First-principles data

crystal; space group; case; method; volume [Å³/atom]; observed
V5W2Cr; I4/mmm, #139; -; GGA-PBEsol; 13.4; -
Ca2Bi2S7; Imma, #74; -; GAM; 26.4; -
V6AlSn; P3; -; r2SCAN+D3(BJ)-ATM; 14.2; -
SrZn4Ge3; P4/mmm; -; optB88-vdW; 20.1; -
Sc4PtAuAg6; I4mm; -; vdW-DF3-opt1; 17.9; -
ZrSnS2Te2; P-3m1, #164; -; LDA; 24.3; -
PtV2S6; C2/m, #12; P = 6 GPa; r2SCAN+D3(BJ); 15.8; -
FeSi2; C2/m; -; TM; 11.8; FeSi2 (P4/mmm): volume = 12.88 Å³/atom (diffraction)
C12H4I4O2S4; P-1, #2; (100)-plane biaxial strain: +0.5%; r2SCAN+rVV10; 16.7; unstrained C12H4I4O2S4 (P-1): volume = 17.76 Å³/atom (300 K, diffraction)
carbon dioxide (CO2); Pbcn, #60; P = 8 GPa; r2SCAN+D4; 10.4; CO2 (Pa-3) at ambient pressure: volume = 14.82 Å³/atom (150 K, diffraction)
arsenious sulfide (As2S3); P-1, #2; -; HSE06+D3; 25.7; volume = 24.42 Å³/atom (diffraction)
L12 VPt3; -; (001)-plane biaxial strain: +1%; MEAM (force field); 14.5; unstrained VPt3 (Pm-3m): volume = 14.59 Å³/atom (diffraction)
HfTa3Nb3C7; R3m, #160; P = 5 GPa; r²SCAN; 11.2; -
CaAs; P-62m, #189; -; r²SCAN; 26.5; volume = 26.39 Å³/atom (diffraction)
Mg3P2; C2/m; -2.4% biaxial strain in the (001) plane; GGA-PBEsol; 19.1; unstrained Mg3P2 (Pn-3m): volume = 20.75 Å³/atom (diffraction)
Co4ZnAl3; P4/mmm, #123; -; PET-OMat-S (machine-learned potential); 11.6; -